[PBE+D4+SOC] cubic LaAlO3 (Pm-3m), at 9 GPa: volume = 10.4 Å³ per atom [lab value: LaAlO3 (Pm-3m) at ambient pressure: volume 11.11 Å³/atom (diffraction)]
[PET-MAD-S 1.6 (machine-learned potential)] ordered Ge0.25Si0.75 (R3m), +1.5% biaxial strain parallel to (0001): volume = 21.2 Å³ per atom